{"compound": "OsPS", "space_group": "P21/c, monoclinic", "method": "DFT-r2SCAN", "volumetric mass density [g/cm3]": 9.23, "E_hull (compound itself excluded from the hull) [meV/atom]": 74, "cohesive energy [eV per atom]": 5.39, "experimental value": "density = 9.24 g/cm³ (arsenopyrite type, 298 K, X-ray density)"}
{"compound": "CsLi(N3)(OH)", "space_group": "Pnma", "method": "DFT-r2SCAN", "volumetric mass density [g/cm3]": 2.93, "cohesive energy [eV per atom]": 3.87}
{"compound": "ThMoB4", "space_group": "Cmmm", "method": "DFT-r2SCAN", "remark": "the magnetic order is undecided", "magnetization M [μB/atom]": 0.1}
{"compound": "AsLaNNi", "space_group": "P4/nmm, tetragonal", "method": "DFT-r2SCAN", "remark": "the magnetic order is undecided", "maximum on-site magnetic moment [Bohr magnetons]": 0.46, "magnetisation μ0M [T]": 0.08, "absolute DOS spin polarization at EF [%]": 38, "energetic preference for ferromagnetism over the lowest-lying alternative ordering [meV per magnetic atom]": 0.0}
{"compound": "BrCl5Cs2Hf", "space_group": "Cm, monoclinic", "method": "DFT-r2SCAN", "formation energy [eV per atom]": -2.3}
{"compound": "F6NiZn", "space_group": "R-3, rhombohedral", "method": "DFT-r2SCAN", "formation energy [eV per atom]": -2.1}
{"compound": "Ge2W", "space_group": "Pnma, orthorhombic", "method": "DFT-r2SCAN", "volume per atom [Å³/atom]": 16}
{"compound": "TiAl3-type Pt3Ta", "method": "DFT-PBEsol", "resistivity of a square wire of width 8 nm at 300 K [μΩ cm]": 21.6}
{"compound": "Al3GaO6", "space_group": "Pna21, orthorhombic", "method": "DFT-r2SCAN", "εs": 12}
{"compound": "Cl2Te3", "space_group": "P2/c, monoclinic", "method": "r2SCAN+D4", "electric field gradient Vzz at the Cl site [10²¹ V/m²]": 17.42, "asymmetry parameter of the electric field gradient at the chlorine site": 0.17, "³⁵Cl NQR frequency [MHz]": 17.29, "CQ(³⁵Cl) [MHz]": 34.40}
{"compound": "NiAs-type BaO", "space_group": "P63/mmc", "method": "DFT-HSE06", "volume per atom [Å³/atom]": 20}
{"compound": "KNbTe2", "space_group": "P63/mmc, hexagonal", "method": "DFT-PBEsol", "formation energy [eV per atom]": -0.7}
{"compound": "Ca3Sn4Te7", "space_group": "R-3m, rhombohedral", "system": "non-spin-polarized", "method": "r2SCAN+rVV10", "calculated bandgap energy [eV]": 0.9}
{"compound": "K2AuP", "space_group": "Cmcm", "method": "r2SCAN+rVV10", "volumetric mass density [g/cm3]": 4.67, "E_hull (compound itself excluded from the hull) [meV/atom]": -63, "cohesive energy [eV per atom]": 2.88}
{"compound": "LiSb", "space_group": "P4/mmm, tetragonal", "method": "DFT-r2SCAN", "minimum eigenvalue of the electron-phonon resistivity tensor ρe-ph at 300 K [μΩ cm]": 11.80, "ratio of the largest to the smallest principal resistivity": 2.57, "phonon contribution to the resistivity at 77 K (Ziman formula, r2SCAN meta-GGA) [μΩ cm]": 3.16, "temperature coefficient of the phonon-limited resistivity at 300 K in r2SCAN [% per K]": 0.34, "electron transport lifetime τtr at 300 K (Drude model, r2SCAN) [fs]": 4.5, "r2SCAN plasma frequency [eV]": 8.57}
{"compound": "BeF4Li2", "space_group": "I4/m, tetragonal", "method": "r2SCAN+rVV10", "formation energy [eV per atom]": -3.3, "experimental value": "BeF4Li2 (R-3): formation enthalpy = -3.365 eV/atom (298 K, Kubaschewski's thermochemical tables)"}
{"compound": "Ba2HgO6W", "space_group": "R-3, rhombohedral", "method": "DFT-r2SCAN", "electron DOS mass [m_0]": 0.89, "lightest principal electron mass [m_0]": 0.43, "effective electron mass mn* in the direction of largest mass [m_0]": 0.44, "interband spacing to the next-higher band at the electron band edge [eV]": 0.84, "hole density-of-states effective mass [m_0]": 5.12, "lowest hole effective mass in any crystal direction [m_0]": 0.81}
{"compound": "O12Rb2Sr2W3", "space_group": "R-3m, rhombohedral", "method": "DFT-r2SCAN", "remark": "without LO-TO splitting", "maximum zone-center phonon frequency (no LO-TO splitting) [cm⁻¹]": 955}
{"compound": "Au2Li7N3", "space_group": "R-3m, rhombohedral", "method": "DFT-r2SCAN", "formation energy [eV per atom]": -0.4}
{"compound": "AlC2GeTi4", "space_group": "P-6m2, hexagonal", "method": "phonons alone in PBEsol, at 300 K", "electron mean free path at 300 K [nm]": 10.9}
{"compound": "Y2NiPo6", "space_group": "Amm2", "method": "r2SCAN+rVV10", "flat-surface solar absorptance [%]": 41, "plasmonic quality factor −ε1/ε2 at 633 nm": 0.00, "optical reflectance for 633 nm light [%]": 53}
{"compound": "Bi2Se5Sn2", "space_group": "C2/m, monoclinic", "method": "r2SCAN+rVV10", "remark": "without LO-TO splitting", "maximum zone-center phonon frequency (no LO-TO splitting) [cm⁻¹]": 161}
{"compound": "Ba2KO10Ta3", "space_group": "Amm2, orthorhombic", "method": "DFT-r2SCAN", "formation energy [eV per atom]": -3.2}
{"compound": "Br2ILiSr", "space_group": "P63/mmc, hexagonal", "method": "DFT-r2SCAN", "high-frequency dielectric constant": 3.10, "lowest optical phonon frequency at Γ [cm⁻¹]": 35, "highest optical phonon frequency for q → 0 including the nonanalytic term [cm⁻¹]": 292, "average frequency of the IR-active modes [cm⁻¹]": 47}
{"compound": "CaN2Sn", "space_group": "P63/mmc, hexagonal", "method": "DFT-HSE06", "calculated lowest direct bandgap [eV]": 2.67, "experimental value": "CaN2Sn (R-3m): band gap = 2.3 eV (UV-vis diffuse reflectance)"}
{"compound": "Cu2Ge2Yb", "space_group": "I4/mmm, tetragonal", "method": "phonons alone in r2SCAN, at 300 K", "r2SCAN electron mean free path at 300 K [nm]": 12.7}
{"compound": "AgNaPd", "space_group": "F-43m, cubic", "method": "DFT-r2SCAN", "magnetization M [μB/atom]": 0.0}
{"compound": "InNi2Tb", "space_group": "Fm-3m, cubic", "method": "DFT-PBEsol", "average linear CTE at 300 K from full quasi-harmonic PBEsol calculations [×10⁻⁶ K⁻¹]": 17.3, "fraction of the positive contribution to thermal expansion canceled by modes with negative Grüneisen parameters at 300 K (PBEsol) [%]": 0.0}
{"compound": "HfSe3", "space_group": "P21/m, monoclinic", "method": "DFT-HSE06", "calculated bandgap energy [eV]": 1.0, "experimental value": "optical gap = 1.02 eV (ZrSe3 type, diffuse reflectance spectroscopy)"}
{"compound": "Ca2GeIr2", "space_group": "C2/m, monoclinic", "method": "DFT-r2SCAN", "formation energy [eV per atom]": -0.5}
{"compound": "AcH3", "space_group": "P63/m, hexagonal", "method": "DFT (LDA)", "absorption length at 30.4 nm (TDDFT) [nm]": 78.7, "absorption length at 58.4 nm (TDDFT) [nm]": 13.9, "reflectivity at 30.4 nm (TDDFT) [%]": 0.28, "reflectivity at 58.4 nm (TDDFT) [%]": 2.9, "α⁻¹(30.4 nm)/α⁻¹(58.4 nm)": 5.7}
{"compound": "Ga2N4TiZn", "space_group": "P3m1, trigonal", "method": "DFT-r2SCAN", "formation energy [eV per atom]": -0.8}